Simulation summary

Compound & Space group & Method & Result & measured \\
\hline
CuAu-ordered InGaP2 & P-4m2 & HSE06 hybrid DFT & theoretical smallest direct gap 1.82 eV & Ga0.5In0.5P (alloy, F-43m): band gap = 1.9 eV (298 K, direct, random alloy (disordered Ga/In)) \\
rhombohedral Sr$_3$MgZnAs$_2$Se$_2$ & R3m, #160 & HSE06 hybrid DFT & theoretical smallest direct gap 1.81 eV; theoretical electronic band gap E$_g$ with SOC included 1.71 eV & - \\
orthorhombic YMgTa$_2$N$_5$ & Cmcm, #63 & HSE06 hybrid DFT & theoretical smallest direct gap 1.34 eV; crystal density 8.80 g/cm³; decomposition energy (negative if stable) 3 meV atom⁻¹ & - \\
tetragonal Zn$_2$NiO$_4$ & P4$_1$22, #91 & HSE06 hybrid DFT & theoretical smallest direct gap 2.31 eV & - \\
triclinic BaSi$_7$P$_{10}$ & P1, #1 & HSE06 hybrid DFT & theoretical smallest direct gap 1.44 eV & - \\
cubic Hf$_3$Ni$_3$Sb$_4$ & I$\bar{4}$3d, #220 & HSE06 hybrid DFT & theoretical smallest direct gap 0.98 eV & - \\
monoclinic In$_4$Se$_5$S & C2/m, #12 & HSE06 hybrid DFT & theoretical smallest direct gap 0.52 eV & - \\
monoclinic hafnium zirconate (HfZrO$_4$) & P2$_1$/c, #14 & HSE06 hybrid DFT & theoretical smallest direct gap 5.35 eV & - \\
orthorhombic silver(I) sulfide (Ag$_2$S) & P2$_1$2$_1$2$_1$, #19 & HSE06 hybrid DFT & theoretical smallest direct gap 1.07 eV & Ag2S (P21/c): band gap = 1.1 eV (approximate) \\
double perovskite Ba$_2$LuNbO$_6$ & - & HSE06 hybrid DFT & theoretical smallest direct gap 4.59 eV; theoretical electronic band gap E$_g$ with SOC included 4.56 eV; crystal density 7.21 g/cm³; decomposition energy (negative if stable) -59 meV atom⁻¹ & - \\
monoclinic thallium indium sulfide (TlInS$_2$) & C2/c, #15 & HSE06 hybrid DFT & theoretical smallest direct gap 2.44 eV; crystal density 5.41 g/cm³ & smallest direct gap = 2.28 eV (monoclinic layered, 300 K, optical measurements) \\
monoclinic LiAlSi$_2$N$_4$ & Pc, #7 & HSE06 hybrid DFT & theoretical smallest direct gap 6.30 eV & - \\
orthorhombic Be$_8$BCl$_3$F$_{16}$ & Imm2, #44 & HSE06 hybrid DFT & theoretical smallest direct gap 6.49 eV & - \\
orthorhombic K$_3$LiSi$_4$ & Pnma, #62 & HSE06 hybrid DFT & theoretical smallest direct gap 2.04 eV & - \\
rhombohedral Mg$_4$PoSe$_3$ & R3m, #160 & HSE06 hybrid DFT & theoretical smallest direct gap 1.55 eV & - \\
CaFe2O4-type NaCrTiO$_4$ & - & HSE06 hybrid DFT & theoretical smallest direct gap 3.31 eV & - \\
rhombohedral CaTa$_2$F$_{12}$ & R$\bar{3}$, #148 & HSE06 hybrid DFT & theoretical smallest direct gap 8.81 eV & - \\
MgHgIn4Se8 & P-4 & HSE06 hybrid DFT & theoretical smallest direct gap 1.81 eV; theoretical electronic band gap E$_g$ with SOC included 1.67 eV & - \\
KSr2NF2 & P-3m1 & HSE06 hybrid DFT & theoretical smallest direct gap 2.49 eV; theoretical electronic band gap E$_g$ with SOC included 2.35 eV & - \\
tetragonal BaMn$_2$P$_2$ & I4/mmm, #139 & HSE06 hybrid DFT & theoretical smallest direct gap 1.23 eV & - \\
tetragonal Ba$_3$In$_2$O$_5$Cl$_2$ & I4/mmm, #139 & HSE06 hybrid DFT & theoretical smallest direct gap 3.85 eV; theoretical electronic band gap E$_g$ with SOC included 2.92 eV & - \\
CaTiO3 & R3c & HSE06 hybrid DFT & theoretical smallest direct gap 4.57 eV; crystal density 4.00 g/cm³; decomposition energy (negative if stable) 7 meV atom⁻¹ & CaTiO3 (orthorhombic perovskite, Pnma): smallest direct gap = 3.5 eV (Gamma-Gamma, approximate); CaTiO3 (orthorhombic, Pnma): density = 4.1 g/cm³ \\
orthorhombic La$_2$BiTaO$_7$ & Cmcm, #63 & HSE06 hybrid DFT & theoretical smallest direct gap 3.79 eV & - \\
KAcSiO4 & Pnma & HSE06 hybrid DFT & theoretical smallest direct gap 6.39 eV & - \\